| Formula | Space group | Functional | Volume [Å³ per atom] | lab value |
|---|---|---|---|---|
| GaAg2S3 | Imm2, no. 44 | DFT (r2SCAN) | 21.9 | - |
| CaIn6Ga2 | C2/m | DFT (r2SCAN) | 24.8 | - |
| Rh4FeSc3 | P4/mmm, no. 123 | DFT (r2SCAN) | 15.7 | - |
| face-centered cubic lithium | - | DFT (r2SCAN) | 21.0 | volume = 21.35 Å³/atom (diffraction) |